Computed values

| Crystal | Space group | Case | Method | Remark | Computed energy band gap [eV] | observed |
|---|---|---|---|---|---|---|
| MnNa<sub>2</sub>Cl<sub>4</sub> (010) | Pbam | slab thickness = 6.0 Å | DFT-PBE | - | 2.10 | - |
| CoAg | P-6m2 | (11-20) surface, 8.1 Å film | DFT (LDA) | - | 0.00 | - |
| AlN | F-43m | - | revTPSS | - | 3.22 | band gap 5.34 eV (zincblende) |
| Sn<sub>3</sub>Si<sub>5</sub> | Pm | - | DFT-HSE06 | - | 0.73 | - |
| TiZrO<sub>4</sub> (100) | Pmn2<sub>1</sub> | slab thickness = 5.8 Å | HSE03 | - | 5.53 | bulk TiZrO4 (alloy, Pbcn): band gap 3.65 eV (diffuse reflectance at room temperature) |
| SnSiGe | Cm | - | DFT-r2SCAN | - | 0.26 | - |
| SnPb<sub>2</sub>SSe<sub>2</sub> (11-20) | P3m1 | slab thickness = 6.5 Å | DFT (LDA) | - | 0.48 | - |
| hafnon (HfSiO<sub>4</sub>) | - | - | HSEsol | - | 7.18 | HfSiO4 (amorphous): band gap 6.0 eV |
| Al<sub>3</sub>Co (110) | P4/mmm | slab thickness = 3.9 Å | DFT-PBE | - | 0.00 | - |
| HfO<sub>2</sub> | - | (001) film, ≈10-Å-thick layer | HSE06@PBE | - | 5.45 | - |
| MoTiC<sub>2</sub> (11-20) | R-3m | slab thickness = 7.6 Å | DFT-PBEsol | - | 0.00 | - |
| IrSi (001) | P2<sub>1</sub>3 | slab thickness = 7.1 Å | DFT-HSE06 | doubtful: the step to a band edge, which was taken from another method's bands, may not hold here | 0.00 | - |
| cubic perovskite ZnKF<sub>3</sub> | - | - | DFT-HSE06 | - | 6.06 | - |
| HgCd<sub>3</sub>S<sub>4</sub> | Cm | - | DFT-PBEsol | - | 0.60 | - |
| AlIn5PAs5 | Pm | - | WC | - | 0.00 | - |
| K<sub>4</sub>Sb<sub>3</sub> | Cmcm | - | r2SCAN+D3(BJ) | - | 0.00 | - |
| Zn<sub>2</sub>HgCdS<sub>4</sub> | P3m1 | - | DFT-r2SCAN | - | 1.10 | - |
| BeCl<sub>2</sub> | P-3m1 | - | r2SCAN+D3(BJ) | - | 6.49 | - |
| Ga<sub>8</sub>ZnPt | - | (010) film, slab thickness of about 12 Å, indexed in the ordered cell, Ga atoms nearest the surface replaced with Ge | DFT-PBE | - | 0.00 | - |
| AlSc<sub>3</sub> (111) | Pm-3m | slab thickness = 10.1 Å | DFT (LDA) | - | 0.00 | - |
| BiInCs<sub>2</sub>Br<sub>5</sub>Cl | I4mm | - | DFT-HSE06 | - | 1.36 | - |
| Ga<sub>2</sub>Li<sub>3</sub> (0001) | R-3m | slab thickness = 13.8 Å | DFT-PBEsol | - | 0.00 | - |
| SnWS<sub>2</sub>Te<sub>2</sub> (110) | Imm2 | slab thickness = 16.1 Å | revPBE | - | 0.00 | - |
| BaTeS<sub>2</sub> (100) | P-42<sub>1</sub>m | slab thickness = 3.6 Å | HSE06@PBE | - | 1.78 | - |
| In<sub>5</sub>As<sub>4</sub>Sb (11-20) | R3m | slab thickness = 8.7 Å | DFT (LDA) | - | 0.75 | - |
| ZrSiO4 | I41/amd | - | DFT-PBE | - | 4.59 | band gap 6.5 eV (body-centred tetragonal, approximate experimental value) |
| K<sub>2</sub>O (0001) | P-3 | slab thickness = 13.6 Å | DFT-PBE | - | 0.22 | - |
| Sc<sub>2</sub>AgNaTe<sub>4</sub> | P4/mmm | - | DFT-PBE | - | 0.00 | - |
| MgHfO3 | I4/mcm | - | HSE06@PBE | - | 3.70 | - |
| Ba2YTaO6 | Fm-3m | (110) surface, 11.9 Å film | DFT-r2SCAN | - | 2.85 | bulk Ba2YTaO6 (Fm-3m): band gap 4.6 eV (powder, diffuse reflectance) |
| TaRuN | P4/nmm | (100) surface, 7.6 Å film | DFT-r2SCAN | - | 0.00 | - |
| tetragonal perovskite TiPbO<sub>3</sub> | - | - | HSE03 | - | 3.00 | - |